DFT results

Formula & Symmetry & expt. & Functional & Result \\
\hline
PdBi2 & I4/mmm & superconducting temperature 5.4 K (by resistivity and magnetisation, on a single crystal) & isotropic Eliashberg theory in r²SCAN & superconducting critical temperature Tc from the isotropic Eliashberg equations 4.5 K \\
Hf2Au3 & I4/mmm & - & r²SCAN+rVV10 & ΔEf -0.55 eV per atom \\